Crystal & Symmetry & System & Method & Remark & Result & experiment \\
\hline
MgTe & R3m & - & DFT-PBEsol & - & average volume per atom 33.4 Å^3/atom & MgTe (P63mc): volume 33.00 Å³/atom (diffraction) \\
TaNb3Pd4 & I4/mmm & - & r²SCAN+D3(BJ)-ATM+SOC & - & calculated electronic band gap 0.00 eV & - \\
Nb5In & P-62m & - & DFT-r2SCAN & - & electronic DOS in a window of about ±0.2 eV centered on the Fermi energy 1.273 states/eV per atom; ħω_p (directional average) 3.896 eV; ħω_p,ab 3.909 eV; intraband plasma frequency ωp (E ∥ c) 3.868 eV; (ρλ)_avg over directions 9.948 10⁻¹⁶ Ω m²; bulk resistivity × MFP, basal plane 10.63 10⁻¹⁶ Ω m² & - \\
Rb2ZrCl6 & R-3 & +3.6% isotropic strain within the (11-20) plane & vdW-DF-cx & doubtful & average volume per atom 29.1 Å^3/atom & unstrained Rb2ZrCl6 (Fm-3m): volume 29.29 Å³/atom (diffraction) \\
HfSn3S8 & P2 & - & DFT-PBEsol & - & formation enthalpy -0.58 eV atom⁻¹ & - \\
SnFe3Ge2 & P6/mmm & -1.5% strain applied along the [11-20] axis & LDA (VWN) & - & magnetization M 0.62 μ_B/atom & - \\
Nb2IrAl3 & P6_3/mmc & - & PET-OMat-S (machine-learned potential) & - & average volume per atom 15.8 Å^3/atom & - \\
Nb2Pd & I4/mcm & - & MACE-MPA-0 (machine-learned potential) & - & average volume per atom 17.6 Å^3/atom & - \\